Computed values

We ran vdW-DF-C09 on Y2IrNi3 (R-3m) and found that its cell volume per atom is 15.4 Å³ per atom. We ran PBEsol on BaCN2 (R-3m, #166) and found that its cell volume per atom is 20.1 Å³ per atom. We ran r²SCAN on Ta3W2Ru (P4/mmm) and found that its cell volume per atom is 16.5 Å³ per atom. When Ti2ZrVGe2 (P-4m2) is calculated with LDA, the cell volume per atom is 15.8 Å³ per atom. When HfSc2Cu3Al6 (C2/m) is calculated with PET-MAD-S 1.6 (machine-learned potential), the cell volume per atom is 15.9 Å³ per atom. We ran r²SCAN on PdAl4Si (I41/amd) and found that its cell volume per atom is 17.4 Å³ per atom. We ran PBEsol on ZrSe2 (I-42d, #122) and found that its cell volume per atom is 31.3 Å³ per atom. We ran r²SCAN on MgCd2Se3 (Imm2, #44) and found that its cell volume per atom is 27.9 Å³ per atom. We ran MS-B86bl on GaY3MgSi (I4/mmm, #139) and found that its cell volume per atom is 24.0 Å³ per atom. We ran PBEsol on BiLi6Sb (P4/mmm, #123) and found that its cell volume per atom is 17.7 Å³ per atom. We ran MACE-MPA-0 (machine-learned potential) on SnTi2CaSrO8 (Cm, #8) and found that its cell volume per atom is 13.8 Å³ per atom. We ran WC on VCsOBr4 (C2, #5) and found that its cell volume per atom is 31.3 Å³ per atom. When AuGaSe2 (P42/m) (+2% biaxial strain in the (110) plane) is calculated with LDA, the cell volume per atom is 27.6 Å³ per atom. We ran PET-OMat-S (machine-learned potential) on CsCl-type CoSi and found that its cell volume per atom is 10.8 Å³ per atom. When Hf2Zr3MoN6 (P-62m) is calculated with HSEsol, the cell volume per atom is 11.2 Å³ per atom. When CaCs2Cl2I2 (I4/mmm, #139) (uniaxial strain ε = -1.5% along [100]) is calculated with r²SCAN, the cell volume per atom is 40.8 Å³ per atom. We ran PBEsol on Al5NAs4 (Imm2, #44) and found that its cell volume per atom is 19.7 Å³ per atom. When Ba2N2Cl (C2/c, #15) is calculated with PBEsol, the cell volume per atom is 22.6 Å³ per atom. When PbSnMg2PAs3 (P1, #1) is calculated with HSE06, the cell volume per atom is 27.7 Å³ per atom. When Hg2Mg2Ca (I4/mmm, #139) is calculated with MS0, the cell volume per atom is 24.6 Å³ per atom. We ran SCAN+rVV10 on InCuBa2 (Fm-3m, #225) and found that its cell volume per atom is 34.2 Å³ per atom. We ran LDA on CrB-type GaSc and found that its cell volume per atom is 18.7 Å³ per atom. As measured, GaSc (Cmcm) has a volume of 19.98 Å³/atom (diffraction). We ran PBEsol on IrLaCaSr2 (P4/mmm, #123) and found that its cell volume per atom is 38.7 Å³ per atom. We ran HSE06+D3 on Mg4BrClI6 (Cm) and found that its cell volume per atom is 33.1 Å³ per atom.